compound; space group; case; method; remark; result; measured
CrB-type PdZr; -; -; B3LYP; -; volume 19.6 Å³ per atom; -
CdCl2-type cobalt(II) chloride; -; -; MS2; -; "lattice constant a 3.560 Å; lattice constant c 18.444 Å"; a = 3.54 Å (CdCl2 type)
strontium magnesium fluoride; #4; -; vdW-DF2; -; energy of formation -4.08 eV per atom; -
rock-salt RbF; Fm-3m; -; optB88-vdW; -; "isotropic shear modulus 15.1 GPa; isotropic Young's modulus 38.8 GPa; isotropic Poisson's ratio 0.288; elastic constant C11 67.9 GPa; elastic constant C12 12.0 GPa; elastic constant C13 12.0 GPa"; shear modulus 12.84 GPa (rock salt, 295 K, Hill average of single-crystal constants, ultrasonic pulse), Young's modulus 33.35 GPa (NaCl structure, polycrystal, 298 K, Voigt-Reuss-Hill average of single-crystal constants, from single-crystal elastic constants), Poisson's ratio 0.303 (rock salt, single crystal, 300 K, Hill average from single-crystal constants, ultrasonic pulse), C11 55.3 GPa (295 K), C12 12.5 GPa (rock salt, single crystal)
AgAuTe₄; #13; -; LAK; -; "elastic constant C33 63.1 GPa; elastic constant C44 12.0 GPa; elastic constant C66 16.0 GPa"; -
cubic perovskite potassium niobium oxide; -; -; vdW-DF2; -; energy of formation -2.88 eV per atom; KNbO3 (orthorhombic perovskite, Amm2): formation enthalpy -1336 kJ/mol (powder, 298 K, oxide melt solution calorimetry with thermochemical cycle)
BPt₂; #194; -; LAK; -; energy of formation -0.17 eV per atom; -
Eu₃In₂P₄; #58; -; revPBE; -; net moment 2.32 μB per atom; -
cerium hexaboride; #221; -; GGA-PBE; -; bulk modulus 169 GPa; bulk modulus 166 GPa (CaB6 type)
T′-Nd2CuO4; I4/mmm; -; vdW-DF-cx; the same as without the splitting, since it is a metal in vdW-DF-cx; highest phonon at Γ with LO-TO splitting 511 cm⁻¹; -
Bi₂O₆Sr; #162; -; r2SCAN+D3; -; energy of formation -1.53 eV per atom; -
BiGeRbS₄; #14; -; AM05; -; calculated least direct gap 1.95 eV; -
epsilon-Cu₃Sn; #63; -; r2SCAN+D4; -; volume 13.8 Å³ per atom; volume 14.27 Å³/atom (293 K, diffraction)
zirconium silicon sulfide; #129; -; PBE0; -; bulk modulus 142 GPa; bulk modulus 141 GPa (tetragonal PbFCl-type, high-pressure synchrotron XRD)
B2 thallium(I) chloride; -; -; DFT-LDA; -; energy of formation -1.05 eV per atom; formation enthalpy -204 kJ/mol (CsCl type)
rock-salt strontium sulphide; #225; -; r2SCAN0; -; calculated least direct gap 4.95 eV; smallest direct gap 4.83 eV (NaCl type, single crystal, 2 K, direct gap at X point)
chalcopyrite cadmium silicon phosphide; -; -; r2SCAN+rVV10; -; "elastic constant C33 111 GPa; elastic constant C44 57.6 GPa; elastic constant C66 53.9 GPa"; -
silver(I) iodide; #216; structure relaxed with r2SCAN+rVV10; r2SCAN with spin-orbit coupling, by independent particles and with the shift to HSE06's gap, at long wavelengths; -; "refractive index 2.15; birefringence 0.000"; "refractive index 2.22 (sphalerite, at 589 nm); AgI (iodyrite, P63mc): size of the birefringence 0.01 (single crystal, at 589 nm)"
SiP2O7; Pa-3; -; revPBE; -; calculated least direct gap 5.26 eV; -
Ca₂H₂Mg₅O₂₄Si₈; #12; -; HSE; -; calculated band gap 6.85 eV; -
BrCsI₂Pb; #62; -; DFT-LDA; -; "lattice constant a 8.841 Å; lattice constant b 11.345 Å; lattice constant c 8.257 Å"; -
C15 Ir₂Nd; -; -; vdW-DF2; -; lattice constant a 7.910 Å; a = 7.605 Å (C15 Cu2Mg type)
lithium strontium aluminum fluoride (LiSAF); -; -; r2SCAN+D3; -; calculated least direct gap 8.45 eV; optical gap 10.4 eV (optical absorption edge)
In6S7; P21/m; -; PBE0; -; energy of formation -0.64 eV per atom; -
Ir₃La; #166; -; MACE-MPA-0 (a learned potential that was trained on PBE), at its own relaxed structure and not DFT's; -; volume 18.9 Å³ per atom; -
magnesium tetraboride; #62; -; GGA-PBEsol; -; calculated least direct gap 0.76 eV; -
CePt; #63; -; revPBE; -; "lattice constant a 3.887 Å; lattice constant b 11.212 Å; lattice constant c 4.436 Å"; a = 3.884, b = 10.845, c = 4.516 Å (diffraction, on the paper's own axes)
cesium manganese tribromide; #194; -; optB88-vdW; -; energy of formation -1.33 eV per atom; -
rock-salt quicklime; #225; -; revTPSS; -; bulk modulus 110 GPa; bulk modulus 111 GPa (halite, static compression)
osmium(VIII) oxide; #15; -; r2SCAN+D4; -; "lattice constant a 9.277 Å; lattice constant b 4.398 Å; lattice constant c 8.441 Å; cell angle β 116.56 degrees"; -
rock-salt lithium chloride; #225; -; r2SCAN+D3; -; "highest phonon at Γ with LO-TO splitting 412 cm⁻¹; LO phonon at Γ 412 cm⁻¹"; zone-centre LO phonon 398 cm⁻¹ (derived from TO frequency and measured dielectric constants, Lyddane-Sachs-Teller relation)
wurtz-stannite CdGeLi₂S₄; -; -; r2SCAN+D3; -; volume 20.8 Å³ per atom; volume 21.10 Å³/atom (296 K, diffraction)